formula  symmetry  case  functional  remark  result  expt.
RuIr2Co2  P-3m1  spins parallel  LDA  -  magnetic moment 0.65 Bohr magnetons per atom  -
thoreaulite (Ta2SnO6)  -  -  r2SCAN  -  V/N 13.0 Å^3/atom  Ta2SnO6 (Cc): volume = 12.85 Å³/atom (diffraction)
antimony pentachloride (SbCl5)  P21/c  -  LDA  without LO-TO splitting  highest phonon wavenumber at q = 0 (without LO–TO splitting) 367 1/cm  -
rhombohedral Ba2BiSbO6  -  -  AM05  -  calculated electronic band gap 1.86 eV  -
Cr5NiSe8  P2/m  -  r2SCAN  -  V/N 19.5 Å^3/atom  -
SrAuIn3  I4mm  -  HSEsol  -  mean density of states in a window of roughly ±0.2 eV centred on EF 0.296 states/eV per atom  -
TlRbLi2TeSe  Pm  +3% equibiaxial strain in (001)  PBEsol  -  V/N 28.6 Å^3/atom  -
ZnPb3Se2Te2  R3m  -  PET-MAD-S 1.6 (machine-learned potential)  -  wavenumber of the lowest-lying optical phonon at the Brillouin zone centre (negative if imaginary) -26.52 1/cm  -
RbKHgSb  P-6m2  -  PBEsol  -  V/N 37.2 Å^3/atom  -
Ga4Al3P2As5  Imm2  -  r2SCAN  -  V/N 22.1 Å^3/atom  -
Cs4Mg2Cd2BiSb3  Fmm2  at 1.5 GPa  vdW-DF2  doubtful: the gap is so narrow that the bands may be crossed or inverted  calculated lowest direct bandgap 0.204 eV  -
Rh2O3(II)-type ferric oxide  -  -0.75% equibiaxial strain in (100)  PBEsol  -  magnetic moment 0.40 Bohr magnetons per atom  unstrained Fe2O3 (γ): saturation moment per atom = 0.46 μB
WFeNi6  P4/mmm  P = 10 GPa  PBEsol  -  calculated electronic band gap 0.00 eV  -
YInAl2O6  Cm  -  PBEsol  without LO-TO splitting  highest phonon wavenumber at q = 0 (without LO–TO splitting) 794 1/cm  -
CoAu2PdIn  P3m1  -  MACE-MPA-0 (machine-learned potential)  -  isotropic shear modulus μ (Hill approximation) 22.05 GPa; E_Hill 61.59 GPa; stiffness matrix element C11 134.3 GPa; stiffness matrix element C12 98.52 GPa; stiffness matrix element C13 69.94 GPa; stiffness matrix element C33 149.5 GPa  -
ordered In0.5Ga0.5S0.5Te0.5  Ima2  P = 4.5 GPa  TASK  -  calculated lowest direct bandgap 0.455 eV  -